DFT results

PBEsol gives C2TaTi (P-6m2, #187) an enthalpy of formation of -0.12 eV atom⁻¹.
WC gives fluorite-type Al2Cu (Fm-3m, #225) (at 10 GPa) a density of states within about 0.2 eV of the Fermi energy of 0.270 states/eV per atom and an average Fermi velocity of 11.50 10⁵ m/s.
r2SCAN predicts that GaHgTe2 (R-3m, #166) (on the lattice of InGaTe2) (remark: doubtful) has a density of states within about 0.2 eV of the Fermi energy of 0.211 states/eV per atom.
HSE06 predicts that GaN3Sc2 (P-3m1, #164) (on the lattice of Sc2InN3) has a theoretical energy band gap of 1.99 eV.
PBEsol predicts that Cu2NiTe3 (P-6m2, #187) has a magnetic moment of 0.00 μB/atom.
WC gives K2O3Sn2 (I2_13, #199) a mean atomic volume of 20.3 Å³/atom. Experiment gives K2O3Sn2 (R-3m) a volume of 21.28 Å³/atom (diffraction).
PBE gives GaAlO3 (Cm) a CBM effective mass of 0.31 m_0.
MACE-MPA-0 (machine-learned potential) gives FePt (Pm-3m, #221) (remark: not the ground state; without LO-TO splitting) an ω_max(Γ) of 153 cm⁻¹.
PET-MAD-S 1.6 (machine-learned potential) gives S2Se2SnZr (Pm, #6) (remark: doubtful: it includes the strain energy of another functional's geometry) an enthalpy of formation of -1.04 eV atom⁻¹.
r2SCAN predicts that GeMnRu2 (Fm-3m, #225) (remark: not the ground state) has a minimum optical phonon frequency ω_min at the Γ point (imaginary modes negative) of 193.2 cm⁻¹.
r²SCAN+rVV10 predicts that SrPbRu2O6 (I-42m) has a magnetic moment of 0.40 μB/atom.
RPBE gives wurtzite GaN (P6_3mc, #186) (+1.6% biaxial strain in the (11-20) plane) a theoretical energy band gap of 1.73 eV. As measured, unstrained GaN (wurtzite, P63mc) has a band gap of 3.5 eV.
CHGNet 0.3.0 (machine-learned potential) predicts that ordered In0.5Ga0.5Sb (Pmn2_1, #31) has a mean atomic volume of 33.2 Å³/atom.
PET-MAD-S 1.6 (machine-learned potential) gives Cl3CuNa2 (P-3m1, #164) (at 3 GPa) a mean atomic volume of 18.5 Å³/atom.
PBE0@PBE predicts that AlB3N3P (Cm, #8) has a theoretical energy band gap of 2.89 eV.
PBE gives TaTiN2 (P-6) (+0.75% biaxial strain in the (0001) plane) a density of states within about 0.4 eV of the Fermi energy of 0.365 states/eV per atom.